Simulation summary

Calculations on orthorhombic InGa2Sb3 in Imm2 with PET-OMAD-S (machine-learned potential) yield a V/N of 30.4 Å^3/atom.
Calculations on orthorhombic ordered Si0.5Ge0.5 in Pmma (biaxially strained by +2.4% in the (100) plane) with PBEsol yield an E_strained − E_unstrained of 13.70 meV atom⁻¹ and an average in-plane stress (tensile positive) of 4.143 GPa.
In experiments on BaTiO3 (P4mm), the highest zone-centre phonon is 519 cm⁻¹ (polycrystal, Raman). With PET-OMat-S (machine-learned potential), we obtain for cubic BaTiO3 in Pm-3m (remark: without LO-TO splitting) a highest optical phonon frequency at Γ of 453 cm^-1.
With r2SCAN, we obtain for monoclinic ordered Ge1.5Si1.5N4 in Pm ([001] axis strained uniaxially by +1%) a calculated band gap E_g of 3.70 eV.
With AM05, we obtain for tetragonal TiNiCuCd in P4mm (with the lattice vectors of TiNiCuZn) a density of electronic states g(E) within roughly 0.2 eV on either side of the Fermi level of 0.492 states/eV per atom and a Fermi velocity averaged over the Fermi surface of 3.771 10⁵ m/s.
When unstrained CoPd (phase not stated) is measured, the saturation moment per atom is 1.16 μB. Calculations on CoPd in P3m1 (-2.4% uniaxial strain along [0001]) with PBE yield a magnetic moment of 1.09 μB per atom.
Calculations on GeSiO4 in C2 (+0.75% biaxial strain in the (001) plane) with PET-MAD-S 1.6 (machine-learned potential) yield a V/N of 15.6 Å^3/atom.
Calculations on monoclinic barium hexafluorotitanate (BaTiF6) in P2/m with r2SCAN (remark: doubtful) yield a m_e* of 1.45 m0.
Calculations on a sheet of Ga4Se3Te3 with PBE yield a hole effective mass (harmonic mean over directions) of 0.184 m0.
Calculations on monoclinic ordered Li4Sr0.5Ca0.5B2O6 in P2/m with PBEsol (remark: doubtful: it includes the strain energy of another functional's geometry) yield a formation enthalpy of -2.46 eV per atom.
Calculations on trigonal Ga3SbAs2 in P3m1 with PBE yield a bulk modulus K of 53 GPa.
Calculations on rhombohedral Y3AlO6 in R3 with r2SCAN yield a lowest optical phonon frequency at Γ (imaginary shown as negative) of 162.0 cm^-1.
Calculations on monoclinic TiPtSe2Te2 in Pm with optB88-vdW (remark: doubtful) yield a density of electronic states g(E) within roughly 0.2 eV on either side of the Fermi level of 0.171 states/eV per atom.
With SevenNet-0 (machine-learned potential), we obtain for monoclinic MnZnSb2O7 in C2 ([010] axis strained uniaxially by +0.8%) a V/N of 15.0 Å^3/atom.
Calculations on tetragonal Pb2ZrRuO6 in P4mm (at 8 GPa) with revTPSS (remark: doubtful: it includes the strain energy of another functional's geometry) yield an enthalpy relative to the Fm-3m phase of 34.65 meV atom⁻¹.
Calculations on GeSi2C2Sn in Cm (-1.5% biaxial strain in the (100) plane) with PET-OMat-S (machine-learned potential) yield an E_strained − E_unstrained of 5.671 meV atom⁻¹ and an average in-plane stress (tensile positive) of -3.981 GPa.
With r²SCAN+D3(BJ), we obtain for alpha-SnO in P4/nmm a relative total energy (Cmce phase taken as zero) of -152.9 meV atom⁻¹.
With PET-OMat-S (machine-learned potential), we obtain for cubic TiAgGa2 in Fm-3m a G_Hill of 16.35 GPa, a Hill-averaged Young's modulus of 46.17 GPa, a single-crystal elastic constant C11 of 104.4 GPa, a single-crystal elastic constant C12 of 79.39 GPa, a single-crystal elastic constant C44 of 19.54 GPa and a Poisson's ratio (Voigt–Reuss–Hill average) of 0.412.
When unstrained ZnTe (F-43m) is measured, the volume is 28.22 Å³/atom (diffraction). Calculations on cubic zinc telluride (ZnTe) in F-43m (biaxially strained by +1% in the (111) plane) with PET-OMat-S+D3(BJ) (machine-learned potential) yield a V/N of 28.6 Å^3/atom.
Calculations on monoclinic MgCoO2 in Cm (biaxially strained by +0.5% in the (100) plane) with PBE yield a magnetic moment of 0.00 μB per atom.
Calculations on orthorhombic magnesium silicon arsenide (MgSiAs2) in Pna21 with PBEsol yield a formation enthalpy of -0.28 eV per atom.
Calculations on orthorhombic silicon diselenide (biaxially strained by +0.75% in the (001) plane) with PBEsol+D3 (remark: doubtful: it relaxed to a cell whose proportions differ from the given one's by over 8%) yield a m_e* of 0.50 m0.
Calculations on tetragonal WRu2Co in P4/mmm with PBE yield a bulk modulus K of 299 GPa.
As measured, unstrained AgTe (orthorhombic, Pnma) has a band gap of 0.73 eV. With PBE, we obtain for empressite (AgTe) (biaxially strained by -1.2% in the (001) plane) a calculated E_g^dir of 0.337 eV.